* PbS (space group Cmcm): r²SCAN+rVV10 density-of-states mass of the electrons 0.95 mₑ, electron mass in the lightest direction 0.09 mₑ, electron mass in the heaviest direction 3.20 mₑ, electrons' distance to the next band at their edge 3.35 eV, density-of-states mass of the holes 0.61 mₑ, hole mass in the lightest direction 0.18 mₑ; vs observed: PbS (Fm-3m): electron mass = 0.16 m_e (300 K, n-type, 1-17e17 cm-3, apparent Faraday mass assuming spherical energy surfaces, Faraday rotation), hole mass = 0.1 m_e (approximate)
* KBH4 (space group P42/nmc): r2SCAN density 1.25 g/cm³, energy above competing phases -126 meV/atom, cohesive energy 3.19 eV/atom; vs observed: KBH4 (Fm-3m): density = 1.177 g/cm³
* HoTl (space group Pm-3m): r2SCAN (remark: 4f moments left out) net moment 0.0 μB/atom
* trigonal AsTeI (space group #164): r²SCAN+rVV10 with independent particles and HSE06's gap, where absorption reaches 1 per μm (remark: by direct transitions alone, 0.18 eV above the indirect gap) photon energy at which absorption reaches 1 per μm 1.50 eV
* hexagonal CsTaS₃ (space group #186): r²SCAN+rVV10 density-of-states mass of the electrons 1.87 mₑ, electron mass in the lightest direction 1.42 mₑ, electron mass in the heaviest direction 1.79 mₑ, electrons' distance to the next band at their edge 1.45 eV, density-of-states mass of the holes 1.20 mₑ, hole mass in the lightest direction 1.20 mₑ
* triclinic Rb₂Pb₂Si₄O₁₁ (space group #2): r2SCAN (remark: without LO-TO splitting) top optical phonon 1154 cm-1
* high-temperature monoclinic bismuth orthophosphate: r2SCAN density 6.19 g/cm³, energy above competing phases -90 meV/atom, cohesive energy 4.93 eV/atom; vs observed: density = 6.323 g/cm³
* orthorhombic SrAg₂GeSe₄ (space group #23): r2SCAN volume 26 Å³/atom
* orthorhombic ruthenium ditelluride: r2SCAN energy of formation -0.4 eV/atom; vs observed: RuTe2 (Pa-3): formation enthalpy = -121.1 kJ/mol (powder, 298.15 K, Knudsen effusion mass spectrometry at 860-1030 K)
* Na2LiBe2F7 (space group P-421m): r²SCAN, of the electrons alone, at long wavelengths refractive index 1.334, birefringence 0.003
* HgIn (space group P4/mmm): r2SCAN energy of formation 0.0 eV/atom
* tetragonal SrNiN (space group #123): r²SCAN+rVV10 density 5.26 g/cm³, cohesive energy 4.55 eV/atom
* beta-selenious anhydride: r²SCAN+rVV10 density 4.41 g/cm³, energy above competing phases -194 meV/atom, cohesive energy 3.55 eV/atom; vs observed: SeO2 (selenolite, tetragonal, P42/mbc): density = 4.161 g/cm³ (299 K, X-ray diffraction)
* cubic LiAuBi (space group #216): PBEsol with the coupling to phonons Sommerfeld coefficient γ 3.70 mJ/(mol K²)
* rhombohedral Ti₃N₂H (space group #160): PBEsol net moment 0.0 μB/atom
* Heusler YbAu₂In: r2SCAN phonon-limited resistivity at 300 K 17 μΩ cm
* monoclinic PbGe₅Te₆ (space group #8): r²SCAN+rVV10 energy of formation -0.1 eV/atom
* monoclinic WOBr₂ (space group #12): optB86b-vdW volume 22 Å³/atom
* orthorhombic PbSn₂GeS₄ (space group #26): r2SCAN density 5.32 g/cm³, energy above competing phases 35 meV/atom, cohesive energy 3.60 eV/atom
* monoclinic ordered Na₀.₅Li₀.₅WNF₄ (space group #5): r2SCAN calculated band gap 3.1 eV
* Cs2BrCl5 (space group R-3m): evGW0 from r²SCAN least direct gap by evGW0 5.74 eV
* monoclinic bismuth thiobromide (space group #12): r²SCAN+rVV10 with independent particles and r²SCAN+rVV10's gap, at long wavelengths long-wave birefringence by independent particles 0.313, long-wave refractive index by independent particles 2.86
* orthorhombic KNaSe (space group #62): r²SCAN+rVV10 net moment 0.0 μB/atom
* rock-salt tin monoarsenide: r2SCAN logarithmic mean energy of the phonons that couple in r2SCAN 13.6 meV, London penetration depth without defects in r2SCAN 28 nm, coherence length without defects in r2SCAN 832 nm, spread of the superconducting gap over the Fermi surface in r2SCAN 27 %, product of λ and the phonons' mean square energy in r2SCAN 115 meV²
* Hg2GeO4 (space group Fddd): r2SCAN density 8.60 g/cm³, energy above competing phases 2 meV/atom, cohesive energy 3.32 eV/atom
* rhombohedral TlNbI₆ (space group #148): r²SCAN+rVV10 static permittivity 42
* cubic ZrCuBi (space group #216): PBE energy of formation 0.1 eV/atom
* orthorhombic NaTi₂N₃ (space group #36): r2SCAN change of the mean refractive index with pressure 1.34 10⁻³ per GPa, largest stress-optic coefficient 11.19 per TPa, largest acousto-optic figure of merit for longitudinal sound 3.08 10⁻¹⁵ s³/kg, largest Brillouin figure n⁷p²/ρv 178.4 10⁻⁹ m² s/kg
* orthorhombic thallium(I) orthovanadate (space group #44): r2SCAN mean electron mass 1.07 m_e
* trigonal HgCd₂Br₆ (space group #162): r²SCAN+rVV10 volume 29 Å³/atom
* monoclinic NaBP₂O₇ (space group #13): r²SCAN+rVV10 (remark: without LO-TO splitting) top optical phonon 1311 cm-1
* TlSr2NbO6 (space group P21/c): r2SCAN volume 14 Å³/atom